According to HSE, Ga2InCs (Imm2) has a computed band gap of 0.42 eV.

According to r²SCAN+rVV10, CuCs2F6 (I4/mmm) has a largest atomic moment of 0.52 μB, a magnetisation of 0.07 T and a lead of parallel spins over the best other order of 0.0 meV per magnetic atom.

At the r²SCAN level, VZnAgO4 (I-4) shows a shear modulus of 16 GPa and a Young's modulus of 42 GPa.

At the r²SCAN level, Pd3BaSi2 (Imma) shows a formation energy of -0.72 eV per atom.

At the r²SCAN level, Li2CsI3 (P-4m2) shows a volume of 38.2 Å³ per atom.

According to r²SCAN+U, Mn7O6F2 (P2/m) has a volume of 13.5 Å³ per atom.

According to r²SCAN, zircon-type CrCaO4 has a bulk modulus of 80 GPa. As measured, it has a bulk modulus of 103.7 GPa (powder, energy-dispersive X-ray diffraction in a diamond anvil cell).

At the r²SCAN+rVV10 level, NaC9 (Cmmm) shows a volume of 10.7 Å³ per atom.

According to r²SCAN+U, BaMnO2 (I-42d) has a formation energy of -2.37 eV per atom.

At the GGA-PBE level, MnCuGe (F-43m) shows a magnetic moment of 1.31 μB per atom.

According to r²SCANh, ScYLi2O4 (I-4m2) has a volume of 11.4 Å³ per atom.

At the r²SCAN level, Na5Mg3Mn2Se10 (C2/m) shows a computed band gap of 0.00 eV.